First-principles data

r2SCAN+rVV10 predicts that K<sub>2</sub>Co<sub>2</sub>Te<sub>2</sub>Cl (space group Cmmm) has a net magnetization of 0.0 μ_B/atom.

r2SCAN+U+rVV10 predicts that MnTiBr<sub>5</sub> (space group C222<sub>1</sub>) has a net magnetization of 0.0 μ_B/atom.

r2SCAN+rVV10 gives RbAuBr<sub>3</sub>Cl (space group Pc) a net magnetization of 0.0 μ_B/atom.

r2SCAN gives LiOCN (space group R3m) a net magnetization of 0.0 μ_B/atom.

PBE predicts that ordered Ta<sub>0.5</sub>Nb<sub>0.5</sub>C (space group R-3m) has a net magnetization of 0.0 μ_B/atom.

r2SCAN gives LuZr2N2 (space group Immm) a net magnetization of 0.0 μ_B/atom.

r2SCAN predicts that CdInAsS (space group P3m1) has a net magnetization of 0.0 μ_B/atom.

r2SCAN+rVV10 predicts that Tl<sub>3</sub>La<sub>2</sub>Br<sub>12</sub>Cl<sub>3</sub> (space group R32) has a net magnetization of 0.0 μ_B/atom.

PBE gives NaB<sub>2</sub> (space group P6/mmm) a net magnetization of 0.0 μ_B/atom.

r2SCAN gives MgTa2C3 (space group Immm) a net magnetization of 0.0 μ_B/atom.

r2SCAN+rVV10 predicts that Na<sub>2</sub>PtBr<sub>6</sub> (space group R-3) has a net magnetization of 0.0 μ_B/atom.

HSE06 predicts that Cs<sub>2</sub>RbAsF<sub>6</sub> (space group Fm-3m) has a net magnetization of 0.0 μ_B/atom.

r2SCAN+rVV10 gives LiYSiSe<sub>4</sub> (space group P2<sub>1</sub>) a net magnetization of 0.0 μ_B/atom.

PBE predicts that HfPt<sub>2</sub> (space group P6<sub>3</sub>/mmc) has a net magnetization of 0.0 μ_B/atom.

r2SCAN gives GdIr<sub>2</sub>Pt<sub>3</sub> (space group P6/mmm) a net magnetization of 1.2 μ_B/atom.

r2SCAN+rVV10 gives TiTe<sub>2</sub> (space group R-3m) a net magnetization of 0.0 μ_B/atom.

r2SCANh predicts that TiVF<sub>8</sub> (space group P4/mmm) has a net magnetization of 0.0 μ_B/atom.

r2SCAN+U predicts that CoMnFe<sub>2</sub>O<sub>6</sub> (space group Ibca) has a net magnetization of 0.0 μ_B/atom.

r2SCAN gives SiB2O5 (space group P1) a net magnetization of 0.0 μ_B/atom.

r2SCAN gives TiBi2 (space group Fddd) a net magnetization of 0.0 μ_B/atom.

r2SCAN+rVV10 predicts that K<sub>2</sub>TcCl<sub>6</sub> (space group P2<sub>1</sub>/c) has a net magnetization of 0.0 μ_B/atom.

r2SCAN+rVV10 predicts that TlNi<sub>2</sub>Se<sub>2</sub> (space group I4/mmm) has a net magnetization of 0.0 μ_B/atom.

PBE gives Bi<sub>2</sub>Te<sub>3</sub> (space group Pnma) a net magnetization of 0.0 μ_B/atom.

r2SCAN predicts that Mg<sub>2</sub>In (space group P-62m) has a net magnetization of 0.0 μ_B/atom.

r2SCAN+rVV10 predicts that RbBr<sub>3</sub> (space group R-3m) has a net magnetization of 0.0 μ_B/atom.

r2SCAN+rVV10 gives Zr<sub>2</sub>PTe<sub>2</sub> (space group P-3m1) a net magnetization of 0.0 μ_B/atom.

r2SCAN predicts that PbCu<sub>2</sub>SiS<sub>4</sub> (space group Ama2) has a net magnetization of 0.0 μ_B/atom.

r2SCAN+rVV10 gives VCl<sub>4</sub> (space group P2/m) a net magnetization of 0.0 μ_B/atom.

r2SCAN predicts that Ba2FeMoO6 (barium iron molybdenum oxide) (space group P63mc) has a net magnetization of 0.4 μ_B/atom. Measurements on Ba2FeMoO6 (Fm-3m) find a saturation moment per atom of 0.39 μB (powder, 5 K, SQUID magnetometry at 5 T).

HSE06 gives Ho2(BF4)3F3 (space group Pc) (remark: 4f moments left out) a net magnetization of 0.0 μ_B/atom.

PBE gives Ta<sub>7</sub>Te<sub>4</sub> (space group I-4m2) a net magnetization of 0.0 μ_B/atom.

PBE predicts that NaMn<sub>3</sub>O<sub>6</sub> (space group Cm) has a net magnetization of 0.2 μ_B/atom.